Computed values

Bi2CuPtBa2 in P-6m2, No. 187 was studied in DFT (LDA), where its DOS within ~0.4 eV of EF equals 0.499 states/eV per atom. Within DFT-PBEsol, WFe3 in Cmcm is found to have a net spin moment of 1.29 Bohr magnetons per atom. Within HSE06+D3, a two-dimensional (2D) nanosheet of In2Ca2S5 (two layers, turned 180°, S over S) is found to have a computed Eg (direct) of 1.859 eV and an interlayer binding energy Eb of the two sheets of 0.121 J m-2. FeMnNb in Imma, No. 74 was studied in v2-sregTM, where its DOS within ~0.4 eV of EF equals 1.400 states/eV per atom. AuNi2 in P-3m1, No. 164 was studied in DFT (LDA), where its DOS within ~0.4 eV of EF equals 1.458 states/eV per atom, its degree of spin polarisation around EF equals -53.78 % and its largest on-site spin moment equals 0.552 Bohr magnetons. NbTaSe2S2 in Pm, No. 6 (2 + 2 superlattice) was studied in r2SCAN+rVV10, where its DOS within ~0.4 eV of EF equals 0.481 states/eV per atom. A sheet of SiP (two layers, turned 180°, P over a hollow) was studied in HSEsol, where its computed band-gap energy equals 1.58 eV. HfWSi in Pnma was studied in SG4, where its reflectance at 589 nm equals 51.99 %, its index of refraction at 589 nm equals 3.883, its optical extinction coefficient at a wavelength of 589 nm equals 2.917, its index of refraction at 193 nm equals 2.000 and its optical extinction coefficient at a wavelength of 193 nm equals 2.263. SnHf2 in I4/mmm, No. 139 was studied in HSEsol, where its average volume per atom equals 21.2 Å^3/atom. Within SCAN, RuNiNb2 in P4/mmm, No. 123 (1 + 1 superlattice) (remark: doubtful: it includes the strain energy of another functional's geometry) is found to have a ΔHf of -0.22 eV per atom. Heusler SnCo2Ti in Fm-3m, No. 225 was studied in DFT-PBEsol, where its average volume per atom equals 13.5 Å^3/atom. Experimentally, SnCo2Ti (Fm-3m) has a volume of 13.96 Å³/atom (diffraction). Within r2SCAN+rVV10, Au2Ag2Pd in Pmmm, No. 47 (1 + 1 superlattice) is found to have a DOS within ~0.4 eV of EF of 0.293 states/eV per atom.